Within r2SCAN, BaCaW2O8 in I-4, no. 82 (at 15 GPa) is found to have a V/N of 13 Å3/atom.
rock-salt ScN in Fm-3m (+3% biaxial strain in the (111) plane, other dimensions held) was studied in PBEsol, where its energy relative to the unstrained structure equals 31.55 meV per atom and its mean in-plane stress (negative in compression) equals 13.99 GPa.
Within LDA, BeCd4Zn3Te8 in Pm, no. 6 (+2% biaxial strain in the (100) plane, other dimensions held) (remark: doubtful) is found to have an energy relative to the unstrained structure of 8.078 meV per atom.
altaite (lead monotelluride) was studied in SevenNet-0 (machine-learned potential), where its V/N equals 35 Å3/atom. Experimentally, it has a volume of 33.73 Å³/atom (diffraction).
Within PBEsol, CsRbPb2I6 in P4/mmm, no. 123 (at 6 GPa) is found to have a ΔV/V of -19.10 %.
Within LDA, Pb2TiZrO6 in P4/mmm, no. 123 is found to have a V/N of 13 Å3/atom.
Cs2ClBr in C2/m (-0.8% biaxial strain in the (001) plane) was studied in HSE06@PBE, where its calculated bandgap energy equals 5.6 eV.
Within LDA, SbAs7 in Pm, no. 6 (+1% biaxial strain in the (100) plane) (remark: doubtful) is found to have a DOS within ~0.2 eV of E_F of 0.104 states/eV per atom.
Sc4Ni7Si2 in Pbam, no. 55 was studied in PBE, where its V/N equals 14 Å3/atom.
Within PBEsol, μ-Ta6Co7 (+4.5% shear strain between [11-20] and [1-100]) is found to have a mean NN distance of 2.470 Å, a smallest first-neighbour distance of tantalum of 2.573 Å and a longest Ta–X distance (X = first-shell neighbor) of 3.164 Å.
Within PBE, Li2Co3NbO8 in R-3m, no. 166 (-3% uniaxial strain along [1-100]) (remark: doubtful) is found to have a calculated bandgap energy of 0.8 eV.
AuCuSbBi in P3m1, no. 156 was studied in r2SCAN, where its DOS within ~0.2 eV of E_F equals 0.388 states/eV per atom.
Within rVV10, SnZnS2 in Pm, no. 6 is found to have a V/N of 26 Å3/atom.
Ni2Ag3Cu11 in P3m1, no. 156 was studied in PET-OMat-S (machine-learned potential), where its formation energy per atom equals 0.1 eV atom⁻¹.
AlWN2 in P-3m1, no. 164 was studied in PBEsol, where its formation energy per atom equals -0.8 eV atom⁻¹.
elemental manganese in Fm-3m, no. 225 was studied in rev-vdW-DF2, where its elastic stiffness c44 equals 173.2 GPa, its ν_H equals 0.308, its longitudinal acoustic velocity (polycrystalline average) equals 7.301 km/s, its polycrystalline transverse sound velocity equals 3.845 km/s and its Debye temperature (elastic) equals 581.0 K. Experimentally, Mn (A12, I-43m) has a transverse speed of sound of 3280 m/s. Experimentally, Mn (I-43m) has a longitudinal speed of sound of 5.56 km/s (298 K) and a Debye temperature of 400 K (moderate-temperature value). Experimentally, Mn (cubic) has a Poisson's ratio of 0.24.